First-principles data

According to PBE+D3(BJ), Sn2Re2S7Se (P3m1) (-1% biaxial strain in the (0001) plane) has an ε⊥ (normal to the (0001) plane) of 0.356 %.
At the DFT-PBE level, YAlP₂ (P3m1) shows a theoretical density of 2.855 g cm⁻³, a mean nearest-neighbour distance of 2.467 Å, an a of 4.139 Å, a c-axis lattice parameter of 6.972 Å and a ⟨d⟩ from the Y site to its 4 NNs of 2.672 Å.
According to PW91, hcp Pd (P63/mmc) has a K0 of 166 GPa. Experimentally, Pd (fcc, Fm-3m) has a bulk modulus of 193.1 GPa (298 K, derived from single-crystal elastic constants).
According to DFT-PBE, LiBi (P4/mmm) has a calculated E_gap of 0.00 eV. As measured, it has a band gap of 0 eV (a metal, no gap).